First-principles data

## TaSiB2 (space group R-3m), in the TaSiC2 lattice
PBEsol results
wavenumber of the lowest-lying optical phonon at the Brillouin zone centre (negative if imaginary): 169.2 cm^-1

## LaCdGe (space group P63/mmc), in the LaAuGe lattice
PBEsol results
mean nearest-neighbour distance: 2.810 Å
⟨d_NN⟩ (Cd site, 3-fold coordination): 2.585 Å

## CuAl6 (space group R-3)
PET-MAD-S 1.6 (machine-learned potential) results
ΔE_f: -0.03 eV per atom

## InGaN2 (space group P3m1)
PBEsol results
cell parameter a: 3.351 Å
c-axis lattice parameter: 5.493 Å
mass density: 6.609 g/cc
mean nearest-neighbour distance: 1.993 Å
minimum distance from In to its nearest neighbors: 2.099 Å
maximum distance from In to its first-shell neighbors: 2.166 Å

## AlTiCN (space group R3m)
PBEsol results
ΔE_f: -0.90 eV per atom

## MgZnO2 (space group P-4m2), +0.8% biaxial strain in the (100) plane
PBEsol results
computed minimum direct band gap: 1.854 eV
experimental value: MgZnO2 (alloy, P63mc): band gap 4.5 eV (film)

## cubic Mg2Si, -2.25% (001) biaxial strain, out-of-plane dimension fixed
r²SCAN results
mean nearest-neighbour distance: 2.699 Å
minimum distance from Si to its nearest neighbors: 2.699 Å
maximum distance from Si to its first-shell neighbors: 2.699 Å

## Ge
rSCAN results
volume per atom: 22.9 Å^3/atom
experimental value: volume 22.64 Å³/atom (298 K, diffraction)

## YB6 (space group Pm-3m), under 5 GPa pressure
PBEsol results
computed E_gap: 0.00 eV

## HgCdSe2 (space group R3m)
PBEsol results
elastic stiffness coefficient c44: 12.74 GPa
Poisson's ratio (Voigt–Reuss–Hill average): 0.370
longitudinal wave speed c_L in a polycrystal: 3.236 km s⁻¹
S-wave velocity of the polycrystalline material: 1.468 km s⁻¹
Debye temperature from elastic constants: 161.1 K

## CdTe, (001) plane strained biaxially by +3%
PBEsol results
mass density: 5.729 g/cc
mean nearest-neighbour distance: 2.830 Å
minimum distance from Te to its nearest neighbors: 2.830 Å
maximum distance from Te to its first-shell neighbors: 2.830 Å
lattice strain perpendicular to the (001) planes: -4.179 %
experimental value: unstrained CdTe (F-43m): density 5.85 g/cm³ (polycrystal, hot-pressed)

## RbO3I (space group R3m)
r²SCAN results
G_Hill: 17.30 GPa
Young's modulus (Voigt–Reuss–Hill average): 42.92 GPa
elastic stiffness coefficient c11: 53.89 GPa
elastic stiffness coefficient c12: 17.89 GPa
elastic stiffness coefficient c13: 16.89 GPa

## Ta3InC (space group Pm-3m)
PET-OMAD-S (machine-learned potential) results
wavenumber of the lowest-lying optical phonon at the Brillouin zone centre (negative if imaginary): 138.1 cm^-1

## rock-salt NbC, (111) plane strained biaxially by -0.8%
PBEsol results
ρ_ab (phonon-limited, 300 K): 16.75 μΩ cm
c-axis ρ_e-ph at 300 K: 17.32 μΩ cm
electron-phonon coupling strength λ: 0.776
electron mean free path λ (300 K): 4.316 nm
experimental value: unstrained NbC (Fm-3m): resistivity 19 μΩ cm, resistivity 35 μΩ cm (295 K, handbook value), electron–phonon coupling constant 0.61

## NbZr2CN2 (space group I4mm)
PBEsol results
elastic stiffness coefficient c33: 596.5 GPa
elastic stiffness coefficient c44: 134.9 GPa
Poisson's ratio (Voigt–Reuss–Hill average): 0.241
longitudinal wave speed c_L in a polycrystal: 8.186 km s⁻¹
S-wave velocity of the polycrystalline material: 4.780 km s⁻¹
Debye temperature from elastic constants: 696.4 K

## zinc-blende BP (space group F-43m), uniaxial strain ε = -1% along [111]
PBEsol results
volume per atom: 11.5 Å^3/atom
experimental value: unstrained BP (F-43m): volume 11.68 Å³/atom (diffraction)

## K3BrO (space group Pm-3m), on the lattice of K3AuO
PBEsol results
mean nearest-neighbour distance: 2.818 Å
⟨d_NN⟩ (Br site, 12-fold coordination): 3.681 Å

## SiOs (space group Pm-3m)
r²SCAN results
electron-phonon coupling strength λ: 0.172
electron mean free path λ (300 K): 39.76 nm

## SrIr2 (space group Fd-3m)
LDA results
volume per atom: 18.2 Å^3/atom

## TaTiGe2Si2 (space group F222), in the HfTiGe2Si2 lattice
PBEsol results
electron-phonon coupling strength λ: 0.340
electron mean free path λ (300 K): 11.18 nm

## LiAlGe (space group I41md)
PBEsol results
near-Fermi-level density of states (DOS, window half-width ≈ 0.2 eV): 0.339 states/eV per atom
ħω_p (directional average): 4.661 eV
ab-plane unscreened plasma frequency: 5.188 eV
ħω_p,c: 3.368 eV
bulk resistivity × MFP, directional mean: 16.27 10⁻¹⁶ Ω m²
product of resistivity and electron mean free path in the ab plane: 13.78 10⁻¹⁶ Ω m²

## 3R-CuAlO2, (0001) plane strained biaxially by +1%
PBEsol results
remark: without LO-TO splitting
top zone-centre optical mode: 750 cm^-1
experimental value: unstrained CuAlO2 (delafossite 3R, R-3m): highest zone-centre phonon 773 cm⁻¹ (powder, 300 K, Raman spectroscopy)

## SiGe (space group Imm2)
LDA results
volume per atom: 21.9 Å^3/atom

## rock-salt SrS (space group Fm-3m), uniaxial [001] strain of +1%, laterally clamped
PW91 results
orientationally averaged effective hole mass (harmonic average): 0.525 m₀